Calculated properties

At the RPA on RPBE's orbitals, for r2SCAN's lowest face level, AlSiO3 (space group P-31m) shows a γ_RPA of 1.56 J m-2. According to r2SCAN meta-GGA, NdB6 (space group Pm-3m) has an average volume per atom of 10 Å³ per atom. Measurements on NdB6 (Pm-3m) find a volume of 10.05 Å³/atom (diffraction).